DFT results

tetragonal Mg3Cu4Al intermetallic [I4/mmm, No. 139] was studied in r²SCAN+SOC, where its mean atomic volume equals 14.5 Å³/atom. Pb2MoO5 [I4mm] was studied in DD-r²SCANH, where its calculated band gap equals 4.11 eV. In the lab, Pb2MoO5 (C2/m) shows a band gap of 4.25 eV (single crystal, optical absorption edge).